Calculations on Ti2HfRh3 (P4/mmm) with HSEsol yield a calculated electronic band gap of 0.0 eV.
Calculations on CoPt intermetallic (Pmma) with AM05+SOC (remark: not the ground state) yield a calculated electronic band gap of 0.0 eV. In the lab, CoPt (P4/mmm) shows a band gap of 0 eV (metallic, no gap).
With HSE06 hybrid DFT, we obtain for the titanium cobalt selenide Ti6CoSe2 (P-62m) a calculated electronic band gap of 0.0 eV.
Calculations on Nb2Cr3Mo intermetallic (R-3m) (+1% biaxial strain in the (0001) plane) with r2SCAN+SOC yield a calculated electronic band gap of 0.0 eV.
Calculations on WAl intermetallic (Fd-3m) with vdW-DF2 yield a calculated electronic band gap of 0.0 eV.
With DFT (PBEsol), we obtain for the rubidium sodium indium iodide Rb2NaInI4 (P2/m) a calculated electronic band gap of 2.6 eV.
With GW (G0W0 from PBEsol), we obtain for LiMgP (R-3m) a calculated electronic band gap of 2.4 eV. Experiment gives LiMgP (cubic MgAgAs type (C1b, half-Heusler), F-43m) a band gap of 2.3 eV (powder, 300 K, UV-Vis diffuse reflectance).
With HSE06+D3(BJ), we obtain for CuSiO3 (copper metasilicate) (Pmma) (-3% uniaxial strain along [010]) (remark: not the ground state) a calculated electronic band gap of 3.7 eV. As measured, unstrained CuSiO3 (dehydrated dioptase, R-3) has a band gap of 3.52 eV (powder, 300 K, UV-VIS reflectance).
Calculations on Pt6CdAg3 intermetallic (Pm) (+2.25% biaxial strain in the (010) plane, other dimensions held) with HSE12s yield a calculated electronic band gap of 0.0 eV.
With PBEsol+SOC, we obtain for RhB (rhodium monoboride) (P63/mmc) a calculated electronic band gap of 0.0 eV.
With HSE06 hybrid DFT, we obtain for Hg4SiGe3Te4 (P3m1) (-2.25% biaxial strain in the (0001) plane) a calculated electronic band gap of 0.0 eV.
Calculations on MnCu4In intermetallic (F-43m) with GAM yield a calculated electronic band gap of 0.0 eV.